AgCu₅ (R32), on the lattice of RhCu5 by DFT (PBEsol) -> density of states within about 0.2 eV of the Fermi level 0.320 states/eV per atom, Drude plasma energy (mean over directions) 8.184 eV, Drude plasma energy (in the basal plane) 8.432 eV, Drude plasma energy (along c) 7.666 eV, resistivity times mean free path, ρλ (mean over directions) 7.489 10⁻¹⁶ Ω m², resistivity times mean free path, ρλ (in the basal plane) 6.991 10⁻¹⁶ Ω m²
InN₆Sc₂Y₃ (P4/mmm) by DFT (PBEsol) -> formation energy -1.51 eV per atom
BaSe₂Te (P4mm), -1% biaxial strain in the (001) plane by hybrid DFT (HSE06) (remark: doubtful: the k-mesh, or the interpolation on it, may be too coarse) -> density of states within about 0.2 eV of the Fermi level 0.144 states/eV per atom
Na₂O (sodium monoxide) (Pnma) by DFT (LDA) (remark: doubtful: it includes the strain energy of another functional's geometry) -> formation energy -1.39 eV per atom [observed: Na2O (Fm-3m): formation enthalpy -414.22 kJ/mol (298.15 K)]
Br₆CsInSr (P312) by DFT (r2SCAN) -> density 3.481 g/cm³, mean distance to the nearest neighbour 2.848 Å, lattice constant a 7.517 Å, lattice constant c 7.942 Å, mean distance from the Br site to its first shell of neighbours 2.705 Å
CGeSi₂ (I4̄2d) by DFT (r2SCAN) -> computed smallest direct gap 0.746 eV
Ti3Au2Ga (P4/mmm), on the lattice of Ti3Pt2Ga by hybrid DFT (HSE06) -> density of states within about 0.2 eV of the Fermi level 0.774 states/eV per atom
Bi₃InS₆ (R3m) by HSE06+D3(BJ) -> lowest optical phonon at the zone centre (negative if imaginary) 21.93 cm⁻¹
Sm2ZnIn (P4/mmm) by DFT (r2SCAN) -> formation energy -0.46 eV per atom
BCl₂O₃RbZn₂ (R32), at 1.5 GPa by LMBJ -> computed band gap 6.69 eV [observed: BCl2O3RbZn2 (R32) at ambient pressure: optical gap 6.26 eV (UV absorption)]
HfO₈SiTi₂ (Cmm2) by r2SCAN+D3(BJ)-ATM -> volume 10.2 Å³ per atom
SrTe (P63/mmc), at 4.5 GPa by DFT (r2SCAN) -> lowest optical phonon at the zone centre (negative if imaginary) 94.35 cm⁻¹